Ti3NbN4 in P4/mmm, tetragonal by PBE => enthalpy of formation -1.55 eV atom⁻¹
Co3Sb4O6F6 in I-43m, cubic by PBE+U => lattice parameter a 8.290 Å; vs experiment: a = 8.176 Å (293 K, diffraction)
In2Ga3P2As3 in Imm2, -1.5% uniaxial strain along [001] by PBEsol => maximum first-shell Ga–neighbour separation r_max 2.460 Å, mean lateral strain ε_lat 0.502 %
H2HgSiO4 in Pmc21, orthorhombic by r2SCAN => enthalpy of formation -1.42 eV atom⁻¹
Ta2O5 in Pbam, orthorhombic by B3LYP => calculated Eg (direct) 4.768 eV; vs experiment: Ta2O5 (Amm2): band gap 4.0 eV (powder, diffuse reflectance)
TiO2 in Pnma, orthorhombic by PBEsol => calculated Eg (direct) 3.280 eV; vs experiment: TiO2 (anatase, I41/amd): smallest direct gap 3.5 eV
VW3Ge4Si4 in Imm2, orthorhombic, at 2.5 GPa by SevenNet-0 (machine-learned potential) => volume per atom 14.1 Å3/atom
Al2InN3 in P-3m1, trigonal, ε_biax = -2% in the (0001) plane by HSE06@PBE => calculated Eg (direct) 3.998 eV